Calculated properties

DFT (LDA) gives NbOI2 (C2) (-2% uniaxial strain along [001]) (remark: doubtful) a volume of 25.6 Å³ per atom.

DFT (LDA) gives ordered Al₀.₇₅In₀.₂₅P (P-43m) a volume of 21.1 Å³ per atom.

PET-OMAD-S+D3(BJ) (machine-learned potential) gives tetragonal NaNbO3 (P4/mbm) (-0.5% biaxial strain in the (100) plane) a volume of 11.5 Å³ per atom. As measured, unstrained NaNbO3 (Pbcm) has a volume of 11.89 Å³/atom (diffraction).

DFT-PBE gives AuNaTe₄ (P2/c) a volume of 34.0 Å³ per atom.

Stillinger-Weber (force field) gives ordered Cd₀.₈Hg₀.₂S (I-4m2) a volume of 24.9 Å³ per atom.

DFT-r2SCAN gives rock-salt AlAs a volume of 18.2 Å³ per atom. In the lab, AlAs (F-43m) shows a volume of 22.67 Å³/atom (diffraction).

DFT-PBEsol predicts that rhombohedral GeSe ((0001) biaxial strain, ε = -1%) has a volume of 21.5 Å³ per atom. Experiment gives unstrained GeSe (Pnma) a volume of 22.91 Å³/atom (diffraction).

PET-MAD-S 1.6 (machine-learned potential) gives In₂BNAs₂ (P3m1) a volume of 18.8 Å³ per atom.

DFT-PBEsol gives SrIr2 (Fd-3m) a volume of 18.6 Å³ per atom.

DFT-r2SCAN predicts that LaLuTa₂O₈ (P2) has a volume of 12.9 Å³ per atom.

DFT-PBE predicts that Sn3Si2GeS12 (P2) (at 2.5 GPa) has a volume of 23.6 Å³ per atom.

MACE-MPA-0 (machine-learned potential) predicts that PdAuAgIn (F-43m) has a volume of 18.1 Å³ per atom.

DFT (LDA) gives Bi₂O₃ (Fd-3m) a volume of 16.6 Å³ per atom. Experiment gives Bi2O3 (P-421c) a volume of 16.91 Å³/atom (diffraction).

DFT-PBE gives ordered Mg₀.₄Hg₀.₆Se₀.₂Te₀.₈ (R3m) a volume of 34.6 Å³ per atom.

DFT (LDA) predicts that TaAs₂ (I4/mmm) has a volume of 16.1 Å³ per atom.

DFT-PBE predicts that TiNiGeSi (Pm) has a volume of 14.5 Å³ per atom.